DFT results

r²SCAN's bands fitted to HSE06's (with spin-orbit coupling) predicts that TiNb3O6 in R-3 has an energy gap E_g of the band structure used, at the HSE06+SOC level of 1.36 eV.
r2SCAN meta-GGA gives Ga2BiS4 in P4/nnc, No. 126 a ρ of 4.52 g/cm^3, a signed distance to the hull of all other phases (positive above) of -34 meV atom⁻¹ and a cohesive energy of 3.52 eV atom⁻¹.
r²SCAN+rVV10 predicts that Y2O2(O2) in C2/m has a ρ of 5.26 g/cm^3, a signed distance to the hull of all other phases (positive above) of -17 meV atom⁻¹ and a cohesive energy of 6.64 eV atom⁻¹.
r2SCAN meta-GGA gives CaAs2P in P-1 an E_f of -0.70 eV atom⁻¹.
r²SCAN+rVV10 predicts that VZn2O4 in P4122, No. 91 has an E_f of -2.09 eV atom⁻¹.
r2SCAN meta-GGA gives the (010) facet of MgBiO3 in P21/c, No. 14 a surface energy of 0.63 J/m².
HSE06 hybrid DFT gives BeZnGe2As4 in I-42m a theoretical bandgap of 0.46 eV.
r2SCAN meta-GGA predicts that Pt2AgGa in P4/mmm has an atomic volume of 15.4 Å³/atom.
PBE0 gives BaBPO5 (barium borophosphate) in P3221, No. 154 an E_f of -2.82 eV atom⁻¹.
HSE06 hybrid DFT gives In3AlP4 in P-43m a theoretical bandgap of 2.07 eV. In the lab, In3AlP4 (alloy, P63mc) shows a band gap of 2.05 eV (nanostructure, 300 K, cathodoluminescence).
HSE06 hybrid DFT gives Mn5O8 in C2/m, No. 12 a theoretical bandgap of 2.31 eV.
r2SCAN meta-GGA predicts that the (150) facet of Sn2CuBa in Cmcm, No. 63 has a work function φ of 3.51 eV.
r2SCAN meta-GGA gives Zr6ScN8 in Fm-3m, No. 225 a ρ of 6.25 g/cm^3, a signed distance to the hull of all other phases (positive above) of 28 meV atom⁻¹, a cohesive energy of 6.99 eV atom⁻¹ and a DOS(E_F) of 0.16 per eV per atom.
anisotropic Eliashberg theory in r²SCAN predicts that Pd2SrGe2 in I4/mmm, No. 139 has a r2SCAN superconducting critical temperature from the anisotropic Eliashberg equations of 3.5 K. Experiment gives it a superconducting temperature of 3.12 K (ThCr2Si2 type).
r²SCAN+rVV10 predicts that spinel SnInCuS4 in Imma, No. 74 has a K_0 of 82 GPa.
a thermal average over PBEsol's bands (fitted to HSE06's) gives Al2Zn2S5 in C2, No. 5 (carriers: electrons) an electron conductivity mass m*_c from the HSE06 band structure of 0.365 m₀.
r²SCAN+U predicts that A-site-ordered perovskite strontium copper titanate has a magnetic moment per atom of 0.00 Bohr magnetons per atom.
r²SCAN+rVV10 gives the (011) facet of WLuN2 in Pnma, No. 62 a surface energy of 2.55 J/m².
full matrix elements in PBEsol, on HSE06's bands gives defect chalcopyrite cadmium indium selenide in I-4, No. 82 a μ_h from full matrix elements of 52 cm² V⁻¹ s⁻¹.
r²SCAN+rVV10, with independent particles gives BiIn2La in P4/mmm, No. 123 a 193 nm k value of the film of 2.14 and a refractive index n of the film at 193 nm of 0.82.
r2SCAN meta-GGA predicts that the (321) surface of Mg3TaIr4 in Im-3m has a surface energy of 2.45 J/m².
r2SCAN meta-GGA predicts that β1-Cu3Al in Fm-3m has an E_f of -0.18 eV atom⁻¹. As measured, Cu3Al (phase not stated) has a formation enthalpy of -16.8 kcal/mol, or -0.182 eV/atom (298 K).
r²SCAN+rVV10 gives the (105) facet of ZnHf2 in I4/mmm, No. 139 a work function φ of 4.06 eV.
r²SCAN, with independent particles predicts that GaMg3 in Pm-3m, No. 221 has a 365 nm k value of the film of 3.71 and a refractive index n of the film at 365 nm of 0.78.
r²SCAN+rVV10 predicts that CuMg2AlSe4 in I-4 has an E_f of -1.08 eV atom⁻¹.
G0W0 from r²SCAN predicts that SnZrO4 in P2/c, No. 13 (start: r²SCAN) has a minimum over k of E_c(k) − E_v(k) in r2SCAN-based G0W0 of 5.88 eV and an offset of the smallest direct gap above the band gap in G0W0 starting from r2SCAN of 0.11 eV.
LAK predicts that double perovskite La2LiSbO6 has a theoretical electronic band gap from the Lebeda–Aschebrock–Kümmel (LAK) meta-GGA of 5.28 eV.
r2SCAN meta-GGA gives the (110) facet of Rh5TaTi6 in P4/mmm, No. 123 a surface energy of 1.90 J/m².
r2SCAN meta-GGA predicts that Ta4SiB in P4/mcc, No. 124 has a magnetic moment per atom of 0.00 Bohr magnetons per atom.
r²SCAN, Reuss's bound at 300 K gives YB4 (yttrium tetraboride) in P4/mbm, No. 127 a r2SCAN-calculated K_Reuss at 300 K of 175.7 GPa. In the lab, YB4 (P4/mbm) shows a bulk modulus of 185 GPa (powder, high-pressure X-ray diffraction).
r2SCAN meta-GGA predicts that the (011) facet of V2Sb24O41 in P222, No. 16 (remark: perhaps lowered by a distortion) has a surface energy of 0.42 J/m².
HSE06 with spin-orbit coupling where it matters, over all directions gives SnF2 (stannous fluoride) in P41212, No. 92 an electron effective mass of 0.85 m₀.